Task: estimate the DFT (PBE) result for AlGaO3 [Cm, no. 8] (-1% (010) biaxial strain).
Answer: volume 10.2 Å3/atom

Task: estimate the PBE+U result for CdO14P4V2 [P-1, no. 2].
Answer: formation energy per atom -2.61 eV/atom

In the lab, AlN (P63mc) shows a volume of 10.43 Å³/atom (diffraction).
Task: estimate the CHGNet 0.3.0 (machine-learned potential) result for AlN [Fm-3m, no. 225].
Answer: volume 8.4 Å3/atom

Q: What does DFT-LDA give for CO2 [P6222, no. 180]?
A: The energy relative to the P41212 phase is 245.2 meV per atom.

When O3SrTi (Pm-3m) is measured, the band gap is 3.2 eV (bulk).
Task: estimate the HSE03 result for cubic O3SrTi [Pm-3m, no. 221].
Answer: calculated band gap 2.92 eV

Q: What does DFT (PBEsol) give for Al2InO6Sc [R3, no. 146]?
A: The average electron effective mass is 0.41 m₀.

Q: What does DFT (PBE) give for Ge2SeSn2Te3 [Cm, no. 8] (+1.6% strain along [001], no Poisson relaxation)?
A: The ΔE vs. the undeformed cell is 0.999 meV per atom and the tension-positive uniaxial stress is 0.709 GPa.

Q: What does DFT (PBEsol) give for B2 CoFe [Pm-3m, no. 221] (4.5 GPa) (remark: without LO-TO splitting)?
A: The highest phonon wavenumber at q = 0 (without LO–TO splitting) is 265 cm^-1.

Q: What does HSE06@PBE give for MoTe8W3 [P-6m2, no. 187]?
A: The calculated band gap is 1.14 eV.

Task: estimate the DFT (PBEsol) result for In2Ga2P3Sb [Pm].
Answer: volume 24.5 Å3/atom

Task: estimate the r2SCAN+D4 result for calcite CCaO3 [R-3c, no. 167] (+0.8% (0001) biaxial strain).
Answer: average electron effective mass 1.78 m₀

Q: What does r2SCAN meta-GGA give for C4CoSc3 [Immm, no. 71]?
A: The density of states within about 0.2 eV of the Fermi energy is 0.330 states/eV per atom.

Task: estimate the PET-OMat-S (machine-learned potential) result for kesterite-type Cu2Se4SiZn.
Answer: volume 21.8 Å3/atom

Q: What does HSE06+SOC give for MgSe2Zn [P3m1, no. 156] (-1% strain applied along the [1-100] axis)?
A: The calculated minimum direct energy gap is 2.489 eV.

Q: What does DFT (PBEsol) give for AgLiO6Ta2 [R3, no. 146] (at the lattice parameters of NaLiTa2O6)?
A: The average electron effective mass is 0.85 m₀.

Q: What does PET-OMat-S (machine-learned potential) give for AsGaInP [Cm, no. 8]?
A: The formation energy per atom is -0.28 eV/atom.

Task: estimate the PBE+D3(BJ) result for SbSe4V [P-6m2, no. 187] (-1% (0001) biaxial strain).
Answer: unit-cell edge length a 3.434 angstrom, lattice constant c 12.92 angstrom, theoretical density 6.149 g/cm3, average nearest-neighbor distance 2.645 angstrom, d_min(Se–first shell) 2.522 angstrom and longest center-to-vertex distance in the Se coordination polyhedron 2.768 angstrom

Task: estimate the DFT (PBE) result for Mo2CrN3 [R-3c].
Answer: calculated band gap 0.00 eV

Task: estimate the DFT (PBE) result for CuLaO3Rb [Imm2, no. 44] (2 GPa).
Answer: volume 15.7 Å3/atom

Task: estimate the DFT (PBEsol) result for Ni4P4SrZr [C2/m, no. 12].
Answer: unit-cell edge length a 10.08 angstrom, length of lattice vector b 3.810 angstrom, lattice constant c 7.677 angstrom, theoretical density 6.538 g/cm3, average nearest-neighbor distance 2.346 angstrom and β angle of the conventional unit cell 112.2 °

Task: estimate the DFT (PBEsol) result for AlFe6N2Sb [I-42m, no. 121] (at the lattice parameters of Fe6AlAsN2) (remark: doubtful: the cell's symmetry or starting geometry may have kept it from a lower structure).
Answer: density of states within about 0.2 eV of the Fermi energy 0.747 states/eV per atom, spin polarisation of the electronic states near the Fermi level 20.69 % and maximum local spin moment 0.664 μ_B

Experiment gives unstrained SSn (Pnma) a longitudinal speed of sound of 3.715 km/s (ultrasonic pulse echo) and a transverse speed of sound of 1701 m/s (ultrasonic pulse echo). Experiment gives unstrained SSn (phase not stated) a Debye temperature of 270 K (80 K).
Task: estimate the DFT (PBE) result for SSn [Fm-3m, no. 225] (at the lattice parameters of PbS).
Answer: polycrystalline longitudinal elastic wave velocity vl 4.010 km/s, transverse wave speed cT in a polycrystalline solid 2.413 km/s and ΘD (elastic) 264.4 K

Q: What does DFT (PBEsol) give for CaFe4Sb12 [Im-3, no. 204]?
A: The volume is 21.9 Å3/atom.

Q: What does DFT-LDA give for As3GaIn3P [Pm, no. 6] (-2.4% (100) biaxial strain)?
A: The calculated band gap is 0.00 eV.

Experiment gives RuAl (Pm-3m) a Poisson's ratio of 0.28 (polycrystal, experimental column of Table 8).
Task: estimate the DFT (PBEsol) result for B2 RuAl [Pm-3m].
Answer: elastic constant C44 138.0 GPa, Poisson's ratio (Voigt–Reuss–Hill average) 0.275, polycrystalline longitudinal elastic wave velocity vl 6.828 km/s, transverse wave speed cT in a polycrystalline solid 3.805 km/s and ΘD (elastic) 534.1 K

Q: What does DFT (PBEsol) give for LaNaO6Zr2 [Imm2, no. 44]?
A: The calculated minimum direct energy gap is 3.835 eV.

Task: estimate the optB88-vdW result for CdLa2S4 [Fd-3m, no. 227].
Answer: elastic constant C44 20.78 GPa, Poisson's ratio (Voigt–Reuss–Hill average) 0.355, polycrystalline longitudinal elastic wave velocity vl 4.338 km/s, transverse wave speed cT in a polycrystalline solid 2.055 km/s and ΘD (elastic) 223.1 K

Task: estimate the DFT-LDA result for Br3Cl3Cs2Cu2 [Cm, no. 8] (-0.8% strain applied along the [010] axis).
Answer: maximum local spin moment 0.000 μ_B

Q: What does r2SCAN meta-GGA give for C2HfSi [P3m1, no. 156]?
A: The average electron effective mass is 0.77 m₀.

Task: estimate the CHGNet 0.3.0 (machine-learned potential) result for Sr2Pb2ZrSnTi2O12 [I4mm] (-3% biaxial strain in the (110) plane, other dimensions held).
Answer: ΔE vs. the undeformed cell 24.70 meV per atom and direction-averaged in-plane stress σip (positive for tension) -10.72 GPa

Q: What does SevenNet-l3i5 (machine-learned potential) give for B2CoMnPt2 [Cm, no. 8]?
A: The volume is 11.0 Å3/atom.

Task: estimate the PET-OMat-S (machine-learned potential) result for Nb2O8TaV [Cmm2, no. 35].
Answer: G_VRH 77.04 GPa, Hill-averaged Young's modulus 202.3 GPa, Poisson's ratio (Voigt–Reuss–Hill average) 0.313, polycrystalline longitudinal elastic wave velocity vl 6.737 km/s, transverse wave speed cT in a polycrystalline solid 3.516 km/s and ΘD (elastic) 509.9 K